In the lab, CoAs2O6 (P-31m) shows an ordered moment of 2.66 μB (for Co, low-temperature neutron powder diffraction). We ran PBEsol+SOC on trigonal CoAs2O6 (space group P-31m, No. 162) (remark: not the ground state) and found that its max. atomic spin moment m_s is 2.621 μ_B and its largest magnitude of the atomic orbital moment μ_L is 0.155 μ_B. We ran HSE12s on rhombohedral GaVF6 (space group R-3, No. 148) (+1.5% equibiaxial strain in (0001)) and found that its max. atomic spin moment m_s is 1.678 μ_B, its strain energy is 0.679 meV atom⁻¹ and its average in-plane normal stress (+ tensile, − compressive) is 0.573 GPa. We ran HSE on monoclinic Sn2CoI6 (space group C2/m, No. 12) and found that its max. atomic spin moment m_s is 2.673 μ_B. We ran r²SCAN on rhombohedral Mn4ZnS2Te3 (space group R3m, No. 160) and found that its max. atomic spin moment m_s is 4.587 μ_B. When monoclinic Pd2ZrCeSb2 (space group C2/m, No. 12) (+3% axial strain along [11-20] at fixed cross-section) is calculated with r²SCAN, the max. atomic spin moment m_s is 0.999 μ_B. We ran r²SCAN on Fe2BiSbO8 (space group Immm) and found that its max. atomic spin moment m_s is 4.046 μ_B. When L12 Pd3V is calculated with r²SCAN (remark: not the ground state), the max. atomic spin moment m_s is 1.694 μ_B. We ran PBEsol0 on monoclinic MoCrLa2O8 (space group C2, No. 5) (+3% axial strain along [001] at fixed cross-section) and found that its max. atomic spin moment m_s is 1.861 μ_B.